crystal, symmetry, system, functional, remark, result, experiment
Ca6SeS5, P-62m, -, LDA, -, elastic constant C13 32.75 GPa; elastic constant C33 151.8 GPa; elastic constant C44 43.52 GPa; Poisson's ratio (Voigt–Reuss–Hill average) 0.245; longitudinal wave speed cL in a polycrystal 6.401 km s⁻¹; transverse sound velocity vt of the polycrystalline aggregate 3.720 km s⁻¹, -
hexagonal PdAgN2, "P63/mmc, No. 194", -, HSE06, -, min. optical phonon freq. at Γ (imag. as negative) 36.91 cm⁻¹, -
tetragonal BaRaTe6, "P-4, No. 81", -, PET-MAD-S 1.6 (machine-learned potential), -, "polycrystalline shear modulus in the Voigt-Reuss-Hill approximation 14.99 GPa; polycrystalline Young's modulus (Hill) 37.35 GPa; maximum zone-centre vibrational frequency of the computational cell 156.6 cm⁻¹; E_mix (ref. RaTe3 and BaTe3, both P-421m) -3.944 meV atom⁻¹; Poisson's ratio (Voigt–Reuss–Hill average) 0.246; longitudinal wave speed cL in a polycrystal 2.664 km s⁻¹", -
Rb3K3OSe2, Fmm2, -, SevenNet-0 (machine-learned potential), -, cell volume per atom 32 Å3/atom, -
Mg2ZrRh4Ge, P4/mmm, -, HSE06, -, calculated band gap 0.0 eV, -
trigonal Ce2N2Se, "P-3m1, No. 164", ε_biax = -2% in the (0001) plane, PET-OMat-S (machine-learned potential), -, strain-induced change in total energy 10.07 meV atom⁻¹; direction-averaged in-plane stress σip (positive for tension) -4.408 GPa, -
Ba2BiTaO6, R-3, -, r2SCAN+D3(BJ)-ATM, -, E_form -2.8 eV atom⁻¹, -
orthorhombic MgCdB4, "Pmmm, No. 47", -, MACE-MPA-0 (machine-learned potential), -, maximum zone-centre vibrational frequency of the computational cell 694.2 cm⁻¹, -
tetragonal Bi3O4Cl, "P4/mmm, No. 123", -, LDA, without LO-TO splitting, highest phonon wavenumber at q = 0 (without LO–TO splitting) 509 cm⁻¹, -
KMg4Sb3, R-3m, +1% biaxial strain in the (0001) plane, WC, -, strain-induced change in total energy 1.619 meV atom⁻¹; direction-averaged in-plane stress σip (positive for tension) 0.812 GPa, -
zircon-type scandium orthovanadate, "I41/amd, No. 141", -, PBEsol, -, transverse sound velocity vt of the polycrystalline aggregate 3.522 km s⁻¹; Debye temperature from elastic constants 521.2 K, -
monoclinic Mg2S3O, "P21, No. 4", -, MACE-MPA-0 (machine-learned potential), -, E_form -1.1 eV atom⁻¹, -
tetragonal gallium(III) arsenide (GaAs), "I4mm, No. 107", -, r²SCAN, without LO-TO splitting, highest phonon wavenumber at q = 0 (without LO–TO splitting) 234 cm⁻¹, "GaAs (F-43m): highest zone-centre phonon = 269.1 cm⁻¹ (polycrystal, 295 K, micro-Raman)"
monoclinic ScInAl2N4, "C2/m, No. 12", at p = 6 GPa, HSE06, -, calculated band gap 3.2 eV, -
tetragonal RbGaTe2, "I4/mcm, No. 140", -, rVV10, -, mh* (harmonic average over directions) 0.658 mₑ, -
Ruddlesden-Popper Ba2ZrO4, "I4/mmm, No. 139", -, rVV10, -, cell volume per atom 17 Å3/atom, volume = 17.16 Å³/atom (diffraction)